CoAgGa<sub>2</sub> in Amm2 by PBEsol => DOS near E<sub>F</sub> (about ±0.2 eV) 0.481 states/eV per atom, ⟨v<sub>F</sub>⟩ 5.461 10⁵ m/s
La<sub>2</sub>SSe<sub>2</sub> in P-6m2, -1.2% biaxial strain in the (10-10) plane by HSE06@PBE => calculated band gap 1.99 eV
AgCu2Ge in Pm, -1.5% uniaxial strain along [010] by PBE => DOS near E<sub>F</sub> (about ±0.2 eV) 0.284 states/eV per atom, uniaxial stress (+ tensile, − compressive) -0.957 GPa
TiSnS in P3m1 by PBE => DOS near E<sub>F</sub> (about ±0.2 eV) 0.559 states/eV per atom, ⟨v<sub>F</sub>⟩ 3.920 10⁵ m/s
SrPbTi<sub>2</sub>O<sub>6</sub> in I-42m, +0.5% biaxial strain in the (001) plane by PBE => calculated direct band gap 1.969 eV
SnGeC14 in P-4m2, +1% biaxial strain in the (001) plane by HSE06 => calculated band gap 2.68 eV
Al6P5N in P31m by PET-OMAD-S (machine-learned potential) (remark: without LO-TO splitting) => top zone-centre optical mode 593 cm⁻¹
hexagonal GaP by PBEsol => VRH shear modulus G 52.60 GPa, modulus of elasticity (Hill average) 130.7 GPa, C<sub>11</sub> 161.8 GPa, C<sub>12</sub> 53.50 GPa, C<sub>13</sub> 35.63 GPa; vs observed: GaP (F-43m): shear modulus = 56.5 GPa, Young's modulus = 140 GPa
Fe<sub>2</sub>Pt<sub>3</sub>PdNi<sub>2</sub> in Pmm2 by MACE-MPA-0 (machine-learned potential) => VRH shear modulus G 89.59 GPa, modulus of elasticity (Hill average) 236.0 GPa, VRH Poisson's ratio 0.317, longitudinal sound speed in the polycrystalline material 4.916 km s⁻¹, S-wave velocity of the polycrystalline material 2.543 km s⁻¹, θ<sub>D</sub> from the mean sound velocity 353.4 K
double perovskite Sr<sub>2</sub>AlSbO<sub>6</sub>, +2.25% uniaxial strain along [110] by PBE => volume 12.3 A^3/atom
ScCu<sub>2</sub>InO<sub>4</sub> in C2/m, -3% biaxial strain in the (001) plane by PET-OMAD-S (machine-learned potential) => E<sub>strain</sub> 17.72 meV per atom, mean biaxial stress (tension positive) -6.907 GPa
tetragonal PdF<sub>2</sub> by PBEsol (remark: doubtful) => mean NN distance 2.082 Å
CdCr<sub>2</sub>O<sub>5</sub> in Cmcm by PBE+U => largest local spin magnetic moment μ<sub>spin</sub> 2.230 Bohr magnetons
SrC2N2O2 in C2/c by PBE => calculated direct band gap 5.711 eV
Hf<sub>4</sub>CN<sub>3</sub> in C2/m, C2/m order with 42% unlike pairs by SCAN (remark: doubtful: it includes the strain energy of another functional's geometry) => energy difference ΔE with respect to the C2/m arrangement having 46% dissimilar-atom pairs 6.786 meV per atom
Sn<sub>2</sub>SSe in R-3m by PBE => theoretical density 5.479 g/cm^3, mean NN distance 2.958 Å, unit cell dimension a 4.212 Å, length of lattice vector c 20.62 Å, mean distance between the tin site and the 6 closest atoms 2.978 Å
V<sub>2</sub>SSe<sub>3</sub> in P3m1, +2% biaxial strain in the (0001) plane by PBE+D3(BJ) => perpendicular strain ε<sub>⊥</sub> along the (0001) normal -1.090 %
Nb2C in Pnma, +1.6% uniaxial strain along [010], other dimensions held by MACE-MPA-0 (machine-learned potential) => E<sub>strain</sub> 3.771 meV per atom, uniaxial stress (+ tensile, − compressive) 5.248 GPa
Li<sub>2</sub>BiNbSe<sub>6</sub> in P4/m, at 2 GPa by PBEsol => DOS near E<sub>F</sub> (about ±0.2 eV) 0.352 states/eV per atom
BaCaNb2O6 in P4/mmm, -1.5% biaxial strain in the (110) plane by PBEsol => unit cell dimension a 4.031 Å, length of lattice vector c 7.934 Å, theoretical density 5.916 g/cm^3, mean NN distance 2.149 Å, d<sub>min</sub>(Ca–first shell) 2.767 Å, longest center-to-vertex distance in the Ca coordination polyhedron 2.892 Å
HgZn<sub>4</sub>Te<sub>5</sub> in I-4 by Stillinger-Weber (force field) => bulk modulus B 51 GPa
MgZn<sub>3</sub>O<sub>4</sub> in I-42m, +1.5% biaxial strain in the (001) plane by HSE06@PBE => calculated direct band gap 2.908 eV; vs observed: Mg0.25Zn0.75O (alloy, wurtzite, P63mc): band gap = 3.8 eV (film, 300 K, optical absorption)
ScInN2 in R-3m, +0.8% biaxial strain in the (0001) plane by PBE => calculated direct band gap 2.475 eV
NbAsI in Cm, -1.5% uniaxial strain along [100] by PBE => DOS near E<sub>F</sub> (about ±0.2 eV) 0.554 states/eV per atom, E<sub>strain</sub> 1.132 meV per atom, uniaxial stress (+ tensile, − compressive) -0.906 GPa
In<sub>2</sub>GaAlN<sub>4</sub> in I-4, +3% biaxial strain in the (001) plane, other dimensions held by PBEsol => mean NN distance 2.010 Å, d<sub>min</sub>(Al–first shell) 1.937 Å, longest center-to-vertex distance in the Al coordination polyhedron 1.937 Å
calcite-type MgCO<sub>3</sub>, +1.5% biaxial strain in the (11-20) plane by PBE => electron effective mass m* 1.13 m₀
Mn<sub>4</sub>Ir<sub>3</sub>RhSi<sub>4</sub> in Pm by LAK (remark: doubtful: it includes the strain energy of another functional's geometry) => ΔE<sub>f</sub> -0.70 eV/atom
CdHgSSe in R3m by Stillinger-Weber (force field) (remark: without LO-TO splitting) => top zone-centre optical mode 357 cm⁻¹
zinc-blende ZnSe in F-43m by RPBE => volume 25.3 A^3/atom; vs observed: volume = 22.55 Å³/atom (diffraction)
TaNbAsP in Cm by LDA (remark: doubtful: it includes the strain energy of another functional's geometry) => ΔE<sub>f</sub> -0.87 eV/atom
Sr3CaNb2O9 in P-3m1 by PBE => volume 14.6 A^3/atom
AgLiCl<sub>2</sub> in R-3m, -0.5% uniaxial strain along [0001] by PBEsol => lowest optical-branch frequency at the BZ center (negative for an imaginary mode) 86.22 cm⁻¹